DFT results

zinc tetracyanidoborate, point defect v_C⁰ (site 1 of 2) in a sheet, 19-atom supercell | hybrid DFT (HSE06) (remark: doubtful) | electron affinity (EA): 5.0 eV
cubic Ca6TaO8 [Fm-3m], point defect Sb_Ca, 16.7% Sb substitution | DFT-PBEsol | DOS near EF (about ±0.4 eV): 0.008 states/eV per atom
monoclinic Ba2ThCu2S5 [C2/m] | DFT (r2SCAN) | volume: 24 Å^3/atom [experimental value: volume 23.49 Å³/atom (100 K, diffraction)]
tetragonal Ag2AlBSe4(100) slab [I-4], d_slab = 8.6 Å | DFT-PBEsol | electron affinity (EA): 4.5 eV
Ba3SnN [Pm-3m], Ga substituting for Sn, 1 in 8 | DFT-PBEsol | DOS near EF (about ±0.4 eV): 1.079 states/eV per atom
tetragonal Ti3Ni5(110) slab [P4/mmm], d_slab = 10.8 Å | r2SCAN+rVV10 | surface energy per unit area: 2.3 J/m2
trigonal Ca6Sn2O [P-3m1] | DFT-PBEsol (remark: without LO-TO splitting) | maximum zone-center phonon frequency (no LO-TO splitting): 301 cm⁻¹
tetragonal Ta2TiO6(001) slab [P42/mnm], d_slab = 13.3 Å | DFT (r2SCAN) | DOS near EF (about ±0.2 eV): 0.258 states/eV per atom | spin polarization around the Fermi energy: 85.45 % | highest spin moment of any atom: 0.636 Bohr magnetons
BiSeBr [P63mc], sheet, 1 layer | HSE12 | calculated minimum direct band gap: 2.841 eV [experimental value: BiSeBr (Pnma): smallest direct gap 1.54 eV (film, room-temperature photoluminescence peak)]
Pt4S4Se3Te [Pm], Bi substituting for S (site 3 of 4), 1 in 8 | HSEsol | DOS near EF (about ±0.4 eV): 0.183 states/eV per atom
orthorhombic FrCuO(100) slab [Cmcm], d_slab = 6.1 Å | r2SCAN+D4 | ionization potential: 1.8 eV
orthorhombic HfZr2Pt3Al3 [Amm2] | DFT (r2SCAN) (remark: doubtful: the cells may differ in a second way, such as a distortion that only some of them made, so their differences needn't come from the stated change) | reflectivity at 589 nm: 53.37 % | real refractive index (589 nm): 3.423 | extinction coefficient k at 589 nm: 3.131 | real refractive index (193 nm): 1.884 | extinction coefficient k at 193 nm: 2.164
tetragonal Co2NiCu2 [I4mm] | MACE-MPA-0 (machine-learned potential) | volume: 11 Å^3/atom
BeZn4Se3Te2 [Imm2] | DFT-PBEsol | electron band mass: 0.12 m₀
monoclinic Pd4Cu3In2(010) slab [C2/m], d_slab = 8.1 Å | HISS (remark: doubtful: it includes the strain energy of another functional's geometry) | surface energy per unit area: 1.3 J/m2
TiAgAuGa [P4/nmm] | TM (remark: doubtful: it includes the strain energy of another functional's geometry) | heat of formation: -0.2 eV atom⁻¹
monoclinic Ba2BiNbO6 [C2/c], point defect Ge_Bi, substituted fraction x = 1/4 | DFT (r2SCAN) | calculated largest spacing between adjacent energy levels near the Fermi level: 2.087 eV | calculated energy of the lowest unoccupied state relative to the highest occupied state: 0.574 eV [experimental value: Ba2BiNbO6 (double perovskite, R-3): band gap 2.8 eV (film, 300 K, UV-vis-NIR absorption)]
tetragonal La2Pd4Al3Si [P-4m2], point defect In_Pd (site 2 of 3), substituted fraction x = 1/16 | DFT-PBEsol | DOS near EF (about ±0.4 eV): 0.622 states/eV per atom
SrCu2O3 [Cmmm], Ca substituting for Cu, 1 in 12 | hybrid DFT (HSE06) | ΔE_sub: -3.8 eV
monoclinic La2NiTiO6(010) slab [P21/c], d_slab = 11.1 Å | r2SCAN+rVV10 | highest spin moment of any atom: 1.655 Bohr magnetons
Pb4Se3Te [P4/mmm], Bi substituting for Te, 1 in 4 | DFT (r2SCAN) (remark: doubtful: the moment doesn't fit the electron count, so bands are partly filled on this k-mesh) | M_tot per cell: 0.556 Bohr magnetons | highest spin moment of any atom: 0.121 Bohr magnetons
tetragonal BaIr2BP [I4mm], point defect v_P⁰, 25-atom supercell | hybrid DFT (HSE06) | DOS near EF (about ±0.4 eV): 0.303 states/eV per atom
cubic aluminium antimonide [F-43m], point defect Nb_Al, substituted fraction x = 1/16 | r2SCAN+SOC | M_tot per cell: 2.002 Bohr magnetons | highest spin moment of any atom: 1.416 Bohr magnetons | maximum absolute m_orb over all atomic sites: 0.034 Bohr magnetons
trigonal ordered WSe0.75Te1.25 [P3m1], point defect Sb_Te (site 3 of 5), substituted fraction x = 1/15 | hybrid DFT (HSE06) (remark: doubtful) | calculated largest spacing between adjacent energy levels near the Fermi level: 0.925 eV | M_tot per cell: 0.500 Bohr magnetons | highest spin moment of any atom: 0.107 Bohr magnetons